Calculated properties

Task: estimate the HSE06 result for GaAl2PSb2 [Imm2].
Answer: cell volume per atom 26.0 A^3/atom

Task: estimate the PBEsol result for strontium gallium aluminum sulfide (SrGaAlS4) [P4/nbm].
Answer: cell volume per atom 22.9 A^3/atom

Task: estimate the HSE12s result for MgHfPtZn [F-43m] (+0.75% biaxial strain in the (001) plane).
Answer: cell volume per atom 17.1 A^3/atom

Task: estimate the r2SCAN+rVV10 result for intermetallic NbTi4Mo [P3m1].
Answer: cell volume per atom 16.6 A^3/atom

Task: estimate the HSE06 result for cesium actinium lanthanum selenide (Cs2AcLaSe4) [P2/m].
Answer: cell volume per atom 37.6 A^3/atom

Q: What does PBEsol give for intermetallic PtAu4 [I4/m]?
A: The cell volume per atom is 16.6 A^3/atom.

Task: estimate the r2SCAN result for Mg4TeSe3 [P-43m].
Answer: cell volume per atom 27.9 A^3/atom

Q: What does r2SCAN give for copper oxide (Cu3O) [P-31m]?
A: The cell volume per atom is 10.7 A^3/atom.

Q: What does vdW-DF-C09 give for delafossite PtCoO2 (+2.4% biaxial strain in the (0001) plane)?
A: The cell volume per atom is 10.5 A^3/atom.

Task: estimate the PBEsol result for tin telluride (Sn2Te) [P6_3/mmc].
Answer: cell volume per atom 29.4 A^3/atom

Task: estimate the SOGGA result for InGa2BSb3P [Cm].
Answer: cell volume per atom 24.6 A^3/atom

Task: estimate the r2SCAN+D3(BJ) result for aluminum zirconium oxide (Al2ZrO5) [Cmcm].
Answer: cell volume per atom 11.1 A^3/atom

Task: estimate the r2SCAN result for CaNiAgSi2 [I-4m2].
Answer: cell volume per atom 17.0 A^3/atom

Task: estimate the r2SCAN+D3(BJ)-ATM result for intermetallic Mg3TiRh4 [P4/mmm].
Answer: cell volume per atom 14.5 A^3/atom

Task: estimate the HSE12s result for Ga4AlN4P [R3m].
Answer: cell volume per atom 12.6 A^3/atom

Q: What does PBEsol give for sodium silver lithium antimonide (Na3AgLi2Sb2) [P3m1]?
A: The cell volume per atom is 23.3 A^3/atom.

Q: What does MACE-MPA-0+D3(BJ) (machine-learned potential) give for yttrium aluminum selenide (YAlSe3) [P3m1]?
A: The cell volume per atom is 26.4 A^3/atom.

Q: What does HSEsol give for intermetallic Pt2Cu5Ni [I4/mmm] (-1% biaxial strain in the (100) plane)?
A: The cell volume per atom is 12.1 A^3/atom.

Q: What does PET-OMAD-S (machine-learned potential) give for tin germanide (Sn3Ge11) [R3m]?
A: The cell volume per atom is 25.2 A^3/atom.

Task: estimate the AM05 result for intermetallic MgSc2Pd3 [P4/mmm].
Answer: cell volume per atom 16.9 A^3/atom

Task: estimate the MS2 result for intermetallic Ag7Pt [Fm-3m].
Answer: cell volume per atom 16.4 A^3/atom

Task: estimate the HSE06 result for intermetallic MnFeNiGa [Imm2] (remark: doubtful).
Answer: cell volume per atom 13.0 A^3/atom

Task: estimate the r2SCAN result for intermetallic Cu2Co2PtNi [P4/mmm] (+0.5% biaxial strain in the (001) plane).
Answer: cell volume per atom 12.0 A^3/atom

Task: estimate the HSE06+D3 result for zirconium(IV) sulfide [P6_3mc] (-1.5% biaxial strain in the (0001) plane).
Answer: cell volume per atom 22.9 A^3/atom

Task: estimate the PBEsol result for scandium indium aluminum nitride (Sc2InAlN4) [C2/m].
Answer: cell volume per atom 10.9 A^3/atom

Q: What does HSE06 give for intermetallic BaLaAu2Zn2 [P-3m1]?
A: The cell volume per atom is 26.3 A^3/atom.

Task: estimate the LAK result for intermetallic MgZr2Rh [P4mm].
Answer: cell volume per atom 20.5 A^3/atom

Task: estimate the HSE06+D3(BJ) result for Hf2ZrTiS4Se4 [C2/m].
Answer: cell volume per atom 21.8 A^3/atom

Task: estimate the PET-MAD-S 1.6 (machine-learned potential) result for CdSnF6 [P312].
Answer: cell volume per atom 14.6 A^3/atom
In experiments on CdSnF6 (R-3), the volume is 15.06 Å³/atom (diffraction).

Q: What does HSE06 give for In3Al2P2Sb3 [R3m]?
A: The cell volume per atom is 28.8 A^3/atom.

Q: What does HSE06 give for yttrium copper manganese germanide (YCuMnGe2) [I-4m2] (remark: doubtful)?
A: The cell volume per atom is 18.0 A^3/atom.

Q: What does rev-vdW-DF2 give for Sr2Pt2InSi [P4mm]?
A: The cell volume per atom is 25.2 A^3/atom.